Simulation summary

Within r2SCAN, manganese distannide [I4/mmm, no. 139] (remark: not the ground state) is found to have a net magnetic moment of 1.3 μB/atom.
When unstrained Fe2AlB2 (orthorhombic Fe2AlB2 type, Cmmm) is measured, the saturation moment per atom is 0.5 μB (powder, SQUID magnetometry). Within r2SCAN, Fe2AlB2 [Cmmm] (+2.4% biaxial strain in the (001) plane, other dimensions held) is found to have a net magnetic moment of 0.6 μB/atom.